First-principles data

crystal  symmetry  system  expt.  theory  result
W3MoS8  Imm2  +2% axial strain along [100] at fixed cross-section  -  PBE+D3(BJ)  avg. NN distance rNN 2.403 Å; d_min(W–first shell) 2.397 Å; d_max from W to its first coordination shell 2.418 Å
β-SiC  -  (001)-plane biaxial strain: +3%  unstrained SiC (F-43m): volume 10.35 Å³/atom (diffraction)  non-SCC DFTB (tight binding)  volume per atom 11.0 Å³/atom
TaV2C3  P-6m2  -  -  SevenNet-l3i5 (machine-learned potential)  minimum optical phonon frequency ω_min at the Γ point (imaginary modes negative) 67.82 cm⁻¹
Ga3N2As  P3m1  (0001)-plane biaxial strain: +0.5%  -  PET-OMat-S (machine-learned potential)  volume per atom 15.3 Å³/atom